DFT results

A neutral As vacancy (site 2 of 7) in In6AlAs7 in P1 (28-atom cell, from the pure elements) was studied in DFT-PBE (remark: doubtful: it includes the strain energy of another functional's geometry), where its formation energy equals 1.96 eV.

A Pb dopant on an In site (Pb_In) (next to 1 As, 2 P and 1 Sb) in In6P4SbAs in P2 (1-in-12 replacement) was studied in r2SCAN+rVV10, where its calculated gap between filled and empty levels equals 0.000 eV.

the (11-20) Ga2AlSb3 surface in P3m1 (8.8 Å thick film) was studied in DFT-PBE, where its electron affinity equals 3.95 eV.

When InSb (F-43m) is measured, the volume is 33.98 Å³/atom (diffraction). Within DFT-r2SCAN, zinc-blende InSb in F-43m is found to have a volume of 35.2 Å³/atom.

A Te dopant on an As site (Te_As) in GaAs (1-in-16 replacement) was studied in DFT-PBE, where its substitution energy equals 0.79 eV.

Sn3Si5GeC9 in P31m was studied in SevenNet-0 (machine-learned potential), where its shear modulus (Hill average) equals 95.79 GPa, its Young's modulus (Hill average) equals 244.9 GPa, its highest zone-centre vibration of the computed cell equals 787.6 cm⁻¹ and its energy of mixing from SnSi2C3 and SnGe2C3 in the P3m1 structure equals -2.294 meV/atom.

Within DFT-PBE, the (110) surface of CsTlClBr in P4mm (3.4 Å film) is found to have a surface energy of 0.09 J/m2.

Within DFT (LDA), Ir2PtNiSi4 in Pm (remark: doubtful: it includes the strain energy of another functional's geometry) is found to have a formation energy of -0.70 eV/atom.

The neutral Mg self-interstitial (Mg_i) in CaMgC4 in Cm (calculated in a cell of 24 atoms) was studied in DFT-PBE, where its largest shift of a host atom equals 0.915 Å.

As measured, bulk Rh (Fm-3m) has a band gap of 0 eV (a metal, no gap). the (10-11) hcp Rh surface (10.3 Å thick film) was studied in RPBE, where its calculated band gap equals 0.00 eV.

An As dopant on a Te site (As_Te) (site 4 of 5) in ordered Mg0.4Zn0.6Te in R3m (1-in-20 replacement) was studied in DFT-r2SCAN (remark: doubtful: it includes the strain energy of another functional's geometry), where its substitution energy equals 1.94 eV.

Cd2NF in R-3m was studied in PET-MAD-S 1.6 (machine-learned potential), where its elastic constant C44 equals 17.70 GPa, its Poisson's ratio (Hill average) equals 0.375, its longitudinal speed of sound in a polycrystal equals 4.229 km/s, its transverse speed of sound in a polycrystal equals 1.892 km/s and its elastic Debye temperature equals 261.4 K.

Within HSEsol, a sheet of Sn2Pt2S4TeSe3 (remark: doubtful: it includes the strain energy of another functional's geometry) is found to have an energy of mixing from SnPtS2Se2 and SnPtS2Te2 as such sheets of 1.924 meV/atom.

Sn substituting for Sb in rhombohedral Sb in R-3m (under +1.5% of biaxial strain in the (0001) plane, 1 in 32) was studied in DFT-PBEsol, where its lattice constant a equals 4.389 Å, its lattice constant c equals 10.88 Å, its mean distance from the doped site to its 6 nearest neighbours equals 3.109 Å and its change in volume per atom equals 0.253 %.

A neutral Mn vacancy in Sr2MnO4 in I4/mmm (28-atom cell) was studied in PW91, where its calculated gap between filled and empty levels equals 0.000 eV.

As measured, bulk SiC (3C, F-43m) has a smallest direct gap of 6.0 eV (298 K). Within HSE06@PBE, the (11-20) 2H-SiC surface in P63mc (4.6-Å-thick slab passivated with hydrogen) is found to have a calculated smallest direct gap of 4.731 eV.

the (11-20) BiSb surface in R3m (13.3 Å thick film) was studied in rSCAN (remark: doubtful: it includes the strain energy of another functional's geometry), where its surface energy equals 0.33 J/m2.

Within DFT-HSE06, a (0001)-cut slab of GeO2 (approximately 10 Å thick, with Se on the outermost O sites) (remark: doubtful: the step to a band edge, which was taken from another method's bands, may not hold here) is found to have a calculated smallest direct gap of 0.322 eV.

A Ti dopant on a Nb site (Ti_Nb) (site 2 of 4) in ordered NbAs0.5P0.5 in P1 (1-in-12 replacement) was studied in DFT-PBEsol, where its calculated gap between filled and empty levels equals 0.000 eV.

the (311) β-Co surface (10.4 Å thick film) was studied in DFT-PBEsol, where its density of states within about 0.2 eV of the Fermi level equals 1.113 states/eV per atom, its spin polarisation near the Fermi level equals -71.46 % and its largest spin moment on one atom equals 1.823 μB.

Within DFT-PBEsol, the (100) surface of ScGaN2 in Pmn21 (8.3 Å film) is found to have an ionization potential of 4.53 eV.

Within TPSS, neutral interstitial N (N_i) in Sc4Ir7Si6 in Im-3m (34-atom supercell, referenced to the pure elements) (remark: doubtful: it includes the strain energy of another functional's geometry) is found to have a formation energy of 0.85 eV.

In experiments on TiO2 (P42/mnm), the volume is 10.41 Å³/atom (diffraction). TiO2 in P42/nmc was studied in DFT-PBEsol, where its volume equals 9.7 Å³/atom.

Within DFT-PBE, a (001)-cut slab of HfO2 (approximately 8 Å thick, with Si on the outermost Hf sites) is found to have an electron affinity of 3.81 eV.

Within DFT-PBE, a Si dopant on a B site (Si_B) (site 3 of 4) in ordered Ga0.5Al0.5B2N3 in P3m1 (6.25% Si doping) is found to have a net spin moment of the cell of 1 μB and a largest spin moment on one atom of 0.066 μB.

Within DFT-r2SCAN, ordered BaZr0.5Ti0.5O3 in P4mm is found to have a volume of 14.0 Å³/atom.

A neutral Hf-on-Zr antisite (Hf_Zr) in ordered Hf0.5Zr0.5STe in P3m1 (24-atom supercell, referenced to the pure elements) was studied in PBE+D3(BJ), where its formation energy equals 0.10 eV.

the (110) Ni2Au3Al3 surface in P4mm (9.2 Å thick film) was studied in DFT-r2SCAN, where its surface energy equals 0.95 J/m2.

Within DFT (LDA), the (110) MnAl surface in P4/mmm (3.9 Å thick film) (remark: doubtful: it includes the strain energy of another functional's geometry) is found to have a surface energy of 2.30 J/m2.

Within DFT-PBE, a F dopant on a N site (F_N) in Ti4C3N in Pm-3m (1-in-4 replacement) is found to have a lattice constant a of 4.328 Å, a mean distance from the doped site to its 6 nearest neighbours of 2.317 Å and a change in volume per atom of 1.346 %.

cuprostibite (Cu2Sb) was studied in r2SCAN+SOC, where its density of states within about 0.2 eV of the Fermi level equals 0.293 states/eV per atom.

As2PN5 in Cm was studied in DFT-r2SCAN, where its lattice constant a equals 14.26 Å, its lattice constant b equals 2.751 Å, its lattice constant c equals 4.565 Å and its β of the conventional cell equals 108.4 °.